| Formula | Symmetry | Theory | Result | lab value |
|---|---|---|---|---|
| ordered FeGa₀.₅Al₀.₅ | P4/mmm | r²SCAN | elastic stiffness constant C11 346 GPa; elastic stiffness constant C12 13.2 GPa; elastic stiffness constant C13 82.6 GPa; elastic stiffness constant C33 233 GPa; elastic stiffness constant C44 85.7 GPa; elastic stiffness constant C66 35.6 GPa | - |
| ScAuAl | P-62m | r²SCAN | elastic stiffness constant C11 182 GPa; elastic stiffness constant C12 61.1 GPa; elastic stiffness constant C13 114 GPa; elastic stiffness constant C33 115 GPa; elastic stiffness constant C44 80.0 GPa | - |
| ordered Ta₀.₅Nb₂.₅Rh | P4̄m2 | r²SCAN | optical dielectric constant (real part, 633 nm) -5.4; imaginary part of the relative permittivity at 633 nm 37 | - |
| intermetallic Y₃Ag₅ | P6̄2m | r²SCAN | electric field gradient V_zz at Y 4.05 ×10²¹ V/m²; η_Q(Y) 0.24 | - |
| mercury iron plutonium oxide HgFePuO₆ | P3̄1c | r2SCAN+U | energy above the convex hull 191 meV per atom; volumetric mass density 8.29 g/cc | - |
| Ac₂B₄O₉ | P1̄ | r²SCAN | O 2p orbital occupancy per atom 4.8; mean energy of the filled oxygen 2p states measured from the valence band edge -2.69 eV | - |
| Ti₉La₄Si₄O₃₀ | C2/m | r2SCAN+U | J_s 0.084 T; P(E_F) 100 % | - |
| C8H15F3N4O4 | P21 | r2SCAN+rVV10 | m_h* (∥ b) 5.9 m₀; hole effective mass at 7° from the a axis 24 m₀ | - |
| scandium nickel silicide Sc₃NiSi₃ | Pnma | r²SCAN | free-carrier plasma frequency 1.97 eV; Fermi velocity v_F (rms) 2.19 ×10⁵ m/s; product of resistivity and mean free path 29.7 ×10⁻¹⁶ Ω m²; smallest intraband plasma frequency 1.78 eV; ω_p,max 2.17 eV; best-axis ρλ 24.4 ×10⁻¹⁶ Ω m² | - |
| Fe2TiSb | Fm-3m | r²SCAN | average Fe Bader charge -0.40 e; average Ti Bader charge 1.24 e; average Sb Bader charge -0.44 e | - |
| intermetallic Cs₃AlBi₂ | Ibam | r2SCAN+rVV10 | mean energy of the filled bismuth 6p states measured from the valence band edge -1.25 eV | - |
| RbKCoBr4 | P21/m | r2SCAN+U+rVV10 | average Rb Bader charge 0.86 e; average K Bader charge 0.85 e; average Co Bader charge 1.06 e; average Br Bader charge -0.69 e | - |
| CaCoRuC2 | I-4m2 | r²SCAN | orbital-resolved DOS at E_F for Ca 3d (eV⁻¹ per Ca atom) 0.18; orbital-resolved DOS at E_F for Co 3d (eV⁻¹ per Co atom) 0.52; orbital-resolved DOS at E_F for Ru 4d (eV⁻¹ per Ru atom) 0.41; orbital-resolved DOS at E_F for C 2p (eV⁻¹ per C atom) 0.26 | - |
| intermetallic MgPt₂ | I4₁/amd | r²SCAN | ε″ (interband, 3 eV) 13; ε″ (interband, 5 eV) 5.8 | - |
| CH3ClN4O4 | P21/c | r2SCAN+rVV10 | mean atomic volume 10 Å3/atom | volume 10.78 Å³/atom (200 K, diffraction) |
| scandium chromium iodide ScCrI₆ | P3̄1m | r2SCAN+U+rVV10 shifted to the HSE06 gap | n_∞ 2.31; ε_∞ 5.32; n at 589 nm 2.70; birefringence Δn at long wavelengths 0.134; optical anisotropy Δn (589 nm) 0.184; optical absorption edge at 1 μm⁻¹ (direct transitions only) 2.15 eV | - |
| cadmium beryllium telluride Cd₃BeTe₄ | I4̄2m | r2SCAN+rVV10 | average Bader volume of Cd 24.2 Å3; average Bader volume of Be 3.1 Å3; average Bader volume of Te 43.2 Å3 | - |
| Ir₂EuLaB₂N₂ | P4mm | r²SCAN | ε″ (interband, 0.5 eV) 32; ε″ (interband, 0.75 eV) 24; ε″ (interband, 1 eV) 17; ε″ (interband, 1.25 eV) 16; ε″ (interband, 1.5 eV) 12; ε″ (interband, 2 eV) 12 | - |
| intermetallic Ca₂AuAl | P2₁/m | r²SCAN | absorption cross section per unit volume of a small sphere in water from 400 to 700 nm 40 μm²/μm³; absorption cross section per unit volume of a small sphere in water from 700 to 1350 nm 5.0 μm²/μm³ | - |
| CrVO4-type indium(III) phosphate | - | HSE06 | calculated band gap E_g 4.5 eV | band gap 4.5 eV (orthorhombic) |
| strontium europium hafnium oxide Sr₃EuHf₄O₁₂ | Pm | r²SCAN | magnetic moment 0.3 μB/atom | - |
| strontium silver sulfide SrAg₂S₂ | I4₁/amd | r²SCAN | energy separation ΔE to the next valence band 0.00 eV | - |
| La6PtP2Se3 | C2/m | r2SCAN+rVV10 | calculated energy gap including spin-orbit interaction 0.00 eV | - |
| L12 ZnCu₃ | - | r²SCAN | optical dielectric constant (real part, 633 nm) -14; imaginary part of the relative permittivity at 633 nm 4.0 | - |
| C15H14N2O4 | C2/c | r2SCAN+rVV10 | C 2p orbital occupancy per atom 2.7; mean energy of the filled carbon 2p states measured from the valence band edge -4.83 eV; H 1s orbital occupancy per atom 0.7; mean energy of the filled hydrogen 1s states measured from the valence band edge -5.25 eV; O 2p orbital occupancy per atom 4.4; mean energy of the filled oxygen 2p states measured from the valence band edge -3.66 eV | - |
| In₂AgTe₃At | Cm | r2SCAN+SOC | magnitude of the valence-band spin splitting 21 meV; valence-band linear Rashba/Dresselhaus spin-splitting coefficient 0.60 eV Å; spin splitting of the conduction band 8 meV; linear spin-splitting coefficient of the conduction band 0.56 eV Å | - |
| EuP₆N₁₂H₄ | Fmm2 | r²SCAN | energy above the convex hull 0.0 meV per atom; crystal binding energy relative to isolated atoms 4.56 eV/atom; volumetric mass density 3.45 g/cc | - |
| intermetallic Rh₂Ga₅ | C2/c | r²SCAN | DOS(E_F) 0.21 per eV per atom | - |
| iron nickel copper nitride FeNi₂CuN | P4/mmm | r²SCAN | free-carrier plasma frequency 2.23 eV; Fermi velocity v_F (rms) 1.91 ×10⁵ m/s; product of resistivity and mean free path 21.4 ×10⁻¹⁶ Ω m²; smallest intraband plasma frequency 1.79 eV; ω_p,max 2.43 eV; best-axis ρλ 18.4 ×10⁻¹⁶ Ω m² | - |
| intermetallic NiRh₂Ir | I4/mmm | r²SCAN | free-carrier plasma frequency 4.77 eV; Fermi velocity v_F (rms) 3.39 ×10⁵ m/s; product of resistivity and mean free path 8.19 ×10⁻¹⁶ Ω m²; smallest intraband plasma frequency 3.76 eV; ω_p,max 5.20 eV; best-axis ρλ 7.13 ×10⁻¹⁶ Ω m² | - |
| calcium bismuth arsenide Ca₆Bi₃As | P2₁/c | r2SCAN+rVV10 | energy separation ΔE to the next valence band 0.05 eV | - |
| potassium strontium uranium selenide KSr₂USe₅ | Immm | r2SCAN+rVV10 | m_h* (∥ b) 0.37 m₀; c-axis hole effective mass 2.8 m₀; a-axis hole mass m_h,a 11 m₀ | - |